DFT results

Ni3Cu3Sn2 (space group R-3m, No. 166), under 10 GPa pressure
functional: DFT-PBE
(V − V0)/V0: -6.072 %

Hf2WC3 (space group I4/mmm, No. 139)
functional: MACE-MPA-0 (machine-learned potential)
remark: without LO-TO splitting
maximum zone-center phonon frequency (no LO-TO splitting): 678 1/cm

FeGe2SeTe2 (space group P3m1, No. 156)
functional: MACE-MPA-0 (machine-learned potential)
remark: not the ground state
Voigt–Reuss–Hill shear modulus: 10.98 GPa
Young's modulus (Voigt–Reuss–Hill average): 30.24 GPa
elastic tensor component C11: 78.22 GPa
elastic tensor component C12: 24.06 GPa
elastic tensor component C13: 29.54 GPa
elastic tensor component C33: 50.02 GPa

BP (space group P-6m2, No. 187)
functional: HSE03
calculated band gap: 0.95 eV
experimental value: BP (adamantine, F-43m): band gap 2.0 eV (300 K)

W2Mo2SeTe7 (space group P3m1, No. 156)
functional: DFT (LDA)
hole effective mass (harmonic mean over directions): 1.418 mₑ

ZrSi7C8 (space group P3m1, No. 156)
functional: PET-OMAD-S (machine-learned potential)
average volume per atom: 11.0 A^3/atom

FePtSi4 (space group R-3m, No. 166), in the FeNiSi4 lattice
functional: DFT-PBEsol
D(E) averaged from about 0.2 eV below to about 0.2 eV above EF: 0.386 states/eV per atom

Pb2ZrTiO6 (space group R3m, No. 160), -1% [0001] uniaxial strain
functional: AM05
hole effective mass (harmonic mean over directions): 0.599 mₑ

ZrMoS4 (space group P-6m2, No. 187), biaxial ε∥ = +3%, (0001) plane
functional: rev-vdW-DF2
a: 3.456 angstrom
c: 12.09 angstrom
theoretical density: 4.188 g/cc
nearest-neighbor distance averaged over all atoms: 2.523 angstrom
min. Zr–1NN distance: 2.559 angstrom
longest Zr bond length in the first coordination shell: 2.559 angstrom

SnSi4Ge5 (space group I-4), +0.5% uniaxial strain along [001]
functional: HSE06@PBE
calculated band gap: 1.03 eV

WHf2SiO8 (space group P3m1, No. 156), under 4 GPa pressure
functional: optB88-vdW
D(E) averaged from about 0.4 eV below to about 0.4 eV above EF: 0.357 states/eV per atom

Sc2InGaN4 (space group P21/m, No. 11), biaxial ε∥ = -1.6%, (001) plane
functional: PET-OMat-S (machine-learned potential)
average volume per atom: 11.2 A^3/atom

InGaAl2O6 (space group R3, No. 146)
functional: PBE+D3(BJ)
elastic tensor component C33: 308.9 GPa
elastic tensor component C44: 96.37 GPa
Poisson's ratio νH in the Hill approximation: 0.267
isotropic aggregate VP: 7.747 km s⁻¹
vt (polycrystal): 4.367 km s⁻¹
θD^el: 674.4 K

Pd5InAs (space group P4/mmm, No. 123), biaxial ε∥ = -3%, (001) plane
functional: PET-MAD-S 1.6 (machine-learned potential)
strain-induced change in total energy: 21.11 meV per atom
mean in-plane stress (negative in compression): -7.441 GPa

ZnSnO3 (space group Cm, No. 8)
functional: rigid-ion Morse (force field)
remark: doubtful: it relaxed to a cell whose proportions differ from the given one's by over 8%
average volume per atom: 12.2 A^3/atom

Sc5AlN6 (space group C2/m), -1.5% biaxial strain in the (001) plane, other dimensions held
functional: DFT-PBEsol
remark: doubtful: the gap is so narrow that the bands may be crossed or inverted
calculated minimum direct energy gap: 0.761 eV

Pt4Au3 (space group R3m), +1% uniaxial strain along [0001]
functional: DFT (LDA)
mean transverse normal strain: -0.342 %

Fe3CuZn4 (space group Im-3m, No. 229)
functional: DFT-PBEsol
remark: not the ground state
total magnetic moment per atom: 0.00 μB/atom

B3AlN2P2 (space group P3m1, No. 156)
functional: DFT-r2SCAN
hole effective mass (harmonic mean over directions): 0.369 mₑ

RhIr3O8 (space group Cmmm), -1% biaxial strain in the (001) plane
functional: DFT (LDA)
remark: doubtful
strain-induced change in total energy: 3.513 meV per atom

Sn2CGe (space group P63mc, No. 186), biaxial ε∥ = -1%, (0001) plane
functional: DFT-PBEsol
average volume per atom: 21.5 A^3/atom

cuprite (Cu2O), under 9 GPa pressure
functional: PBEsol+D3(BJ)
average volume per atom: 11.8 A^3/atom
experimental value: Cu2O (Pn-3m) at ambient pressure: volume 12.97 Å³/atom (diffraction)

Co3Pd (space group P-3m1), +3% uniaxial strain along [0001]
functional: PET-OMat-S (machine-learned potential)
average volume per atom: 12.3 A^3/atom

Tl3AsSe2S (space group Cm, No. 8), under 4 GPa pressure
functional: DFT-PBE
remark: doubtful: so small a gap may close between the k-points
calculated band gap: 0.02 eV

Hf2ZrSnO8 (space group C2/m, No. 12)
functional: DFT-PBEsol
mean distance between the tin site and the 8 closest atoms: 2.190 angstrom

Nb2WMoS8 (space group P3m1, No. 156)
functional: rSCAN
remark: doubtful
D(E) averaged from about 0.4 eV below to about 0.4 eV above EF: 0.337 states/eV per atom

Co12Ni10InSi6 (space group F-43m, No. 216)
functional: DFT-PBE
total magnetic moment per atom: 0.58 μB/atom

CuBr-IV
functional: PET-MAD-S 1.6+D3(BJ) (machine-learned potential)
average volume per atom: 21.4 A^3/atom
experimental value: CuBr (F-43m): volume 23.03 Å³/atom (diffraction)

Cu3S2 (space group P4mm)
functional: DFT-r2SCAN
E_f: -0.18 eV per atom

orthorhombic PtSi, +1.5% [100] uniaxial strain
functional: MACE-MPA-0 (machine-learned potential)
average volume per atom: 15.3 A^3/atom
experimental value: unstrained PtSi (Pnma): volume 14.79 Å³/atom (diffraction)

orthorhombic La2TiO5, biaxial ε∥ = -1%, (010) plane
functional: DFT-PBEsol
average volume per atom: 14.9 A^3/atom
experimental value: unstrained La2TiO5 (Pnma): volume 15.46 Å³/atom (293 K, diffraction)

WSe3 (space group P4/ncc, No. 130)
functional: PBE0@PBE
calculated band gap: 1.53 eV